Computed values

Formula & Space group & Case & measured & Method & Remark & Result \\
\hline
In3Sn2 & Fmmm & - & - & GGA-PBEsol & - & longest distance from Sn to its first shell of neighbours 3.452 Å \\
Li2In3Sn2Pb & Pmmm & +1.5% biaxial strain in the (001) plane & - & GGA-PBE & - & volume 25.2 Å³/atom \\
stannite Cu2HgGeS4 & - & +2.25% uniaxial strain along [110], other dimensions held & unstrained Cu2HgGeS4 (high-temperature orthorhombic, Pmn21): band gap 1.6 eV & RPBE+D3 & doubtful: the gap is so narrow that the bands may be crossed or inverted & calculated smallest direct gap 0.042 eV \\
Mn2GaSi & Pmn21 & spins ferromagnetic & - & r²SCAN & - & density of states within about 0.2 eV of the Fermi level 0.403 states/eV per atom; spin polarisation near the Fermi level -13.60 %; largest spin moment on one atom 2.981 μB \\
NaCl-type rubidium bromide & - & - & static permittivity 4.86 (298 K) & GGA-PBE & - & static dielectric constant 5.7 \\
PbSiGe2 & P-4m2 & +1% uniaxial strain along [110], other dimensions held & - & AM05 & - & energy relative to the unstrained cell 0.659 meV/atom; uniaxial stress, positive in tension 0.824 GPa \\
MnFeNi2 & P4/mmm & -1% biaxial strain in the (001) plane & - & r²SCAN & - & density of states within about 0.4 eV of the Fermi level 0.633 states/eV per atom; largest spin moment on one atom 3.370 μB \\
Al4HfZrC5 & R3m & - & - & PET-MAD-S 1.6 (machine-learned potential) & - & elastic constant C44 136.1 GPa \\
MgCdTe2 & R3m & - & - & HSE & - & calculated band gap 2.18 eV \\
NaNbO3 & R3c & - & - & GGA-PBEsol & - & elastic constant C44 42.36 GPa; Poisson's ratio (Hill average) 0.301; longitudinal speed of sound in a polycrystal 6.445 km/s; transverse speed of sound in a polycrystal 3.436 km/s; elastic Debye temperature 500.3 K \\
Ga4TeSe2S & P3m1 & - & - & PBE+D3(BJ) & - & lattice constant a 3.815 Å; lattice constant c 15.91 Å; density 4.938 g/cm³; mean distance to the nearest neighbour 2.466 Å \\
HfTi3O8 & P2/m & - & - & GGA-PBE & doubtful & mean electron effective mass 0.92 m_e \\
bismuth telluride (Bi2Te3) & R-3m & - & volume 33.95 Å³/atom (diffraction) & PET-MAD-S 1.6+D3(BJ) (machine-learned potential) & - & volume 35.0 Å³/atom \\
Pb3S2Se & I4/mmm & +2.4% biaxial strain in the (001) plane, other dimensions held & - & GGA-PBE & - & mean distance to the nearest neighbour 3.001 Å; shortest distance from Se to its first shell of neighbours 3.104 Å; longest distance from Se to its first shell of neighbours 3.114 Å \\
Rb5PI2 & P4/mmm & at 0.5 GPa & - & PBE+D3(BJ) & - & lattice constant a 5.948 Å; lattice constant c 11.69 Å; density 2.859 g/cm³; mean distance to the nearest neighbour 3.496 Å; shortest distance from P to its first shell of neighbours 3.687 Å; longest distance from P to its first shell of neighbours 3.687 Å \\
holmium antimonide (HoSb) & Fm-3m & on the lattice of HoBi & unstrained HoSb (Fm-3m): ordered moment 9.3 μB (powder, for Ho, neutron diffraction) & GGA-PBE & - & density of states within about 0.2 eV of the Fermi level 8.905 states/eV per atom; mean Fermi velocity 0.326 10⁵ m/s; spin polarisation near the Fermi level -96.38 %; largest spin moment on one atom 3.643 μB \\
aluminum tantalate (AlTaO4) & Cmmm & - & - & GW (G₀W₀@LDA) & - & calculated band gap 3.68 eV \\
SbVS4 & P63/mmc & on the lattice of SbVSe4 & - & optB86b-vdW & - & net magnetic moment 0.16 μB/atom \\
MgMnSSe & Pmm2 & - & - & TPSS & not the ground state & mean electron effective mass 1.45 m_e \\
hexagonal tungsten trioxide & P6/mmm & - & WO3 (P21/c): smallest direct gap 3.5 eV (direct optical gap, photoelectrochemical) & HSE06@PBE & - & calculated smallest direct gap 2.939 eV \\
TaWCN & P31m & - & - & r²SCAN & doubtful: it includes the strain energy of another functional's geometry & formation energy -0.69 eV/atom \\
Al3P2As & Imm2 & - & - & PBEsol+D3(BJ) & - & calculated smallest direct gap 1.419 eV \\
CaIn2SbP & P63mc & - & - & LAK & - & calculated band gap 0.35 eV \\
Ga5AlN6 & P3m1 & +1.6% biaxial strain in the (0001) plane & - & PET-OMAD-S (machine-learned potential) & - & energy relative to the unstrained cell 7.403 meV/atom; mean in-plane stress, positive in tension 6.372 GPa \\
Pt4GeSi3 & R3m & - & - & MS2 & doubtful: it includes the strain energy of another functional's geometry & formation energy -0.38 eV/atom \\
MgGa2N2 & R-3m & - & - & MACE-MPA-0 (machine-learned potential) & - & formation energy -0.45 eV/atom \\
NaLiNb2O6 & R3 & - & - & PBE0@PBE & - & calculated smallest direct gap 5.954 eV \\
kesterite-type CZTSe & - & -4.5% uniaxial strain along [001] & - & PET-OMAD-S (machine-learned potential) & - & energy relative to the unstrained cell 5.151 meV/atom; uniaxial stress, positive in tension -1.501 GPa \\
Li3Os3PdO8 & R-3m & - & - & GGA-PBEsol & - & calculated band gap 0.00 eV \\
ScCu2GaO4 & P-3m1 & - & - & MACE-MPA-0+D3(BJ) (machine-learned potential) & - & lowest optical phonon at the zone centre (negative if imaginary) 45.06 cm⁻¹ \\
β-diniobium nitride & P-31m & -2.4% biaxial strain in the (0001) plane & - & LDA & doubtful: the k-mesh, or the interpolation on it, may be too coarse & density of states within about 0.2 eV of the Fermi level 0.366 states/eV per atom \\
CoNiGeSi & Pmc21 & - & - & GGA-PBE & - & density of states within about 0.2 eV of the Fermi level 0.358 states/eV per atom \\